DFT results

PET-OMat-S (machine-learned potential) gives Cu8 Pt1 Ti2 (#12) a cell volume per atom of 13 A^3/atom.

r2SCAN gives Bi2 Mo1 O6 (#12) a cell volume per atom of 14 A^3/atom. As measured, Bi2 Mo1 O6 (Pca21) has a volume of 13.64 Å³/atom (diffraction).

PBEsol predicts that As3 Ga1 In4 Sb2 (#8) has a cell volume per atom of 29 A^3/atom.

rev-vdW-DF2 gives Mo1 S3 Se1 W1 (#6) a cell volume per atom of 19 A^3/atom.

r²SCAN+rVV10 predicts that Cl2 Lu2 Pb1 (#166) has a cell volume per atom of 27 A^3/atom.

HSE06 predicts that C1 S3 Sc4 (#65) has a cell volume per atom of 16 A^3/atom.

PET-OMat-S (machine-learned potential) predicts that Cr1 Cs4 S1 Se3 (#8) has a cell volume per atom of 41 A^3/atom.

PBEsol gives As2 O1 Ti6 (#12) a cell volume per atom of 14 A^3/atom.

bond-order (force field) predicts that Cd3 Te5 Zn2 (#8) has a cell volume per atom of 31 A^3/atom.

PET-OMat-S (machine-learned potential) predicts that Rh2NiPtGe2 (P-4m2) has a cell volume per atom of 16 A^3/atom.

MACE-MPA-0 (machine-learned potential) gives Hg2 S1 Te1 (#43) a cell volume per atom of 32 A^3/atom.

r²SCAN+rVV10 gives Co8 Mn4 Pb1 Sn3 (#221) a cell volume per atom of 13 A^3/atom.

PET-OMat-S (machine-learned potential) gives Ni1 Sc6 Zn5 (#65) a cell volume per atom of 18 A^3/atom.

r²SCAN+D3(BJ) gives Mo1 S4 W1 (#187) a cell volume per atom of 18 A^3/atom.

LDA predicts that Cu2AgIn2Sn (P-4m2) has a cell volume per atom of 19 A^3/atom.

HSE06 gives As2 Ga2 In1 Sb1 (#1) a cell volume per atom of 27 A^3/atom.

HSE06 gives Ba2 Pd1 Se1 (#166) a cell volume per atom of 36 A^3/atom.

r2SCAN predicts that S3 Sc4 (#65) has a cell volume per atom of 19 A^3/atom.

PBEsol gives Cd1 Cu2 O4 (#227) a cell volume per atom of 11 A^3/atom.

PET-OMat-S (machine-learned potential) predicts that TiNbSb (P4/nmm) has a cell volume per atom of 19 A^3/atom.

MACE-MPA-0 (machine-learned potential) gives Ni2 Pd1 Ti1 (#123) a cell volume per atom of 13 A^3/atom.

MACE-MPA-0 (machine-learned potential) predicts that SrCa3Ag4 (P4/mmm) has a cell volume per atom of 27 A^3/atom.

rev-vdW-DF2 predicts that AlSe (Cmcm) has a cell volume per atom of 25 A^3/atom.

PBEsol gives Fe2Ir5Ni2 (C2/m) (remark: not the ground state) a cell volume per atom of 13 A^3/atom.